DFT results

HSE06 gives a film with its surfaces parallel to the (001) planes of WMoIrAg (thickness ≈ 10 Å, indices referred to the ordered cell, Nb substituted for the outermost Mo) a work function of 3.48 eV.

MS1 predicts that the neutral point defect v_{Zr} in ZrCr2Al4 in #139 (simulation box of 28 atoms) (remark: doubtful: the cells may differ in a second way, such as a distortion that only some of them made, so their differences needn't come from the stated change) has a density of states N(E) averaged over approximately EF ± 0.4 eV of 0.639 states/eV per atom.

r²SCAN predicts that Zr4TaS10 in #12 has a density of states N(E) averaged over approximately EF ± 0.4 eV of 0.270 states/eV per atom.

GFN1-xTB (tight binding) predicts that the point defect Cl_{Se} in a sheet of platinum diselenide (with 7.14% chlorine) has a calculated maximum bandgap in the neighbourhood of the Fermi energy of 0.750 eV and a calculated E_LUMO − E_HOMO of 0.000 eV.

N12 gives Sr2SnO4 in P42/ncm a calculated maximum bandgap in the neighbourhood of the Fermi energy of 3.045 eV and a calculated E_LUMO − E_HOMO of 3.045 eV. In experiments on Sr2SnO4 (Cmce), the optical gap is 4.6 eV (roughly, at an unstated temperature, by optical absorption).

rev-vdW-DF2 predicts that Se substituting for S (site 2 of 4) in Y5S7 in C2/m (1 in 21) has a density of states N(E) averaged over approximately EF ± 0.4 eV of 0.175 states/eV per atom.

r2SCAN+SOC predicts that Ti2TaMoC3 in P-1 (remark: doubtful: it includes the strain energy of another functional's geometry) has an excess enthalpy over a mechanical mixture of C2/m Ti2Ta2C3 and C2/m Ti2Mo2C3 of 6.623 meV/atom.

r²SCAN gives In substituting for As in Cu3AsS4 in I-42m (1 in 4) a cell length a of 5.273 Å, a lattice parameter c of 10.59 Å, a mean distance between the dopant and its 4 nearest neighbours of 2.443 Å and a ΔV_atom/V_atom of 1.517 %.